Calculated properties

| Crystal | Symmetry | System | Theory | Remark | Result | measured |
|---|---|---|---|---|---|---|
| BaAu₅ | P6/mmm, #191 | +4.5% strain applied along the [1-100] axis | rSCAN | doubtful: the k-mesh, or the interpolation on it, may be too coarse | density of states within about 0.2 eV of the Fermi level 0.413 states/eV per atom | - |
| N-phase NaNbO₃ | - | - | HSEsol | - | calculated smallest direct gap 4.154 eV | NaNbO3 (Pbcm): smallest direct gap = 4.45 eV (295 K, spectroscopic ellipsometry) |
| TaNbC | P3m1, #156 | +1.5% (0001) biaxial strain | LDA | - | density of states within about 0.2 eV of the Fermi level 0.356 states/eV per atom; energy relative to the unstrained cell 10.98 meV/atom; mean in-plane stress, positive in tension 8.080 GPa | - |
| Ag₄PdNiSn₂ | Pm, #6 | +2% (001) biaxial strain | revTPSS | - | calculated band gap 0.0 eV | - |
| TeSe3 | P4/mmm | -0.8% uniaxial strain along [001] | r²SCAN | doubtful | density of states within about 0.2 eV of the Fermi level 0.499 states/eV per atom | - |
| chalcostibite CuSbS2 | Pnma | +0.8% biaxial strain in the (001) plane | PBE+D3(BJ) | doubtful | mean electron effective mass 0.42 electron masses | - |
| LiMgAuSn | F-43m, #216 | - | SCAN | - | formation energy -0.6 eV per atom | - |
| Hf₂N | P4₂/mnm, #136 | - | LDA | - | formation energy -1.6 eV per atom | - |
| Ba₄CaSn₅O₁₅ | P4/mmm, #123 | - | rigid-ion Morse (force field) | - | shear modulus (Hill average) 90.72 GPa; Young's modulus (Hill average) 227.7 GPa; elastic constant C11 272.9 GPa; elastic constant C12 97.38 GPa; elastic constant C13 94.40 GPa; elastic constant C33 273.9 GPa | - |
| Al₃PAsSb | Imm2, #44 | - | r2SCAN+rVV10 | doubtful | mean electron effective mass 0.34 electron masses | - |
| ordered ScTe₀.₅Se₀.₅ | P3m1, #156 | -1.5% strain applied along the [1-100] axis | PBE+D3(BJ) | - | density of states within about 0.4 eV of the Fermi level 0.592 states/eV per atom; energy relative to the unstrained cell 1.346 meV/atom; uniaxial stress, positive in tension -1.173 GPa | - |
| WSeTe | P-3m1 | - | rev-vdW-DF2 | - | calculated smallest direct gap 1.298 eV | - |